First-principles data

Within DFT-r2SCAN, ZnCdTe<sub>2</sub> (P3m1, No. 156) is found to have a formation enthalpy of -0.54 eV per atom.
ZrCdO<sub>3</sub> (R32, No. 155) was studied in DFT-PBE, where its formation enthalpy equals -2.43 eV per atom.
Sn<sub>2</sub>PbSSe<sub>2</sub> (P3m1, No. 156) was studied in DFT-r2SCAN, where its formation enthalpy equals -0.50 eV per atom.
A sheet of WCu<sub>2</sub>S<sub>2</sub>Se<sub>2</sub> (P2, No. 3) (1L) was studied in PET-OMat-S+D3(BJ) (machine-learned potential), where its formation enthalpy equals -0.22 eV per atom.
Within PET-OMAD-S (machine-learned potential), MoP<sub>2</sub> (Cmc2<sub>1</sub>, No. 36) is found to have a formation enthalpy of -0.63 eV per atom.
Pd2GeSi (Pmn21) was studied in PET-OMAD-S (machine-learned potential), where its formation enthalpy equals -0.57 eV per atom.
Al<sub>5</sub>As<sub>4</sub>Sb (R3m, No. 160) was studied in revPBE+D3(BJ) (remark: doubtful: it includes the strain energy of another functional's geometry), where its formation enthalpy equals -0.27 eV per atom.
Within WC, Cu<sub>7</sub>Pd (Pmmm, No. 47) (remark: doubtful: it includes the strain energy of another functional's geometry) is found to have a formation enthalpy of -0.02 eV per atom.
BaSrZr2O6 (I-42m) was studied in SevenNet-0 (machine-learned potential), where its formation enthalpy equals -3.26 eV per atom.
Within PW91, anosovite-type Ta<sub>3</sub>N<sub>5</sub> (remark: doubtful: it includes the strain energy of another functional's geometry) is found to have a formation enthalpy of -1.33 eV per atom. As measured, it has a formation enthalpy of -849.8 kJ/mol, or -1.101 eV/atom (powder, high-temperature oxide melt drop solution calorimetry).
Within rev-vdW-DF2, Ti2VC3 (Immm) (remark: doubtful: it includes the strain energy of another functional's geometry) is found to have a formation enthalpy of -0.83 eV per atom.
SnCd<sub>2</sub>O<sub>4</sub> (Fd-3m, No. 227) was studied in BLYP, where its formation enthalpy equals -1.27 eV per atom.
MoTi (P2<sub>1</sub>/m, No. 11) was studied in DFT-PBE, where its formation enthalpy equals -0.09 eV per atom.
Within DFT-PBE, GaIn<sub>4</sub>As<sub>5</sub> (Imm2, No. 44) is found to have a formation enthalpy of -0.25 eV per atom.
Within PET-OMat-S (machine-learned potential), a sheet of Mo<sub>2</sub>W<sub>2</sub>STe<sub>7</sub> (Pm, No. 6) (1L) (remark: doubtful: it includes the strain energy of another functional's geometry) is found to have a formation enthalpy of -0.23 eV per atom.
Within DFT (LDA), CrSBr (Pmmn) is found to have a formation enthalpy of -0.91 eV per atom.
A sheet of SnPbO<sub>2</sub> (P4mm, No. 99) (1L) was studied in DFT (LDA), where its formation enthalpy equals -1.21 eV per atom.
Within PET-MAD-S 1.6 (machine-learned potential), YSc2N3 (Cmcm) is found to have a formation enthalpy of -2.00 eV per atom.
Within DFT-r2SCAN, a sheet of VWSe<sub>3</sub>S is found to have a formation enthalpy of -0.73 eV per atom.
Within DFT-r2SCAN, Janus PtSSe (P3m1, No. 156) (remark: doubtful: it includes the strain energy of another functional's geometry) is found to have a formation enthalpy of -0.41 eV per atom.
Within WC, AlYO<sub>3</sub> (Imma, No. 74) (remark: doubtful: it includes the strain energy of another functional's geometry) is found to have a formation enthalpy of -3.40 eV per atom. In the lab, AlYO3 (perovskite, Pnma) shows a formation enthalpy of -1813.4 kJ/mol (298 K).
Within MACE-MPA-0 (machine-learned potential), LiGeTaO<sub>5</sub> (C2/c, No. 15) is found to have a formation enthalpy of -2.49 eV per atom.
Within DFT-PBEsol, Zr<sub>2</sub>N<sub>2</sub>O (Cm, No. 8) (remark: doubtful) is found to have a formation enthalpy of -2.21 eV per atom.
Within MACE-MPA-0 (machine-learned potential), CuAgBaO<sub>2</sub> (C2/c, No. 15) is found to have a formation enthalpy of -1.34 eV per atom.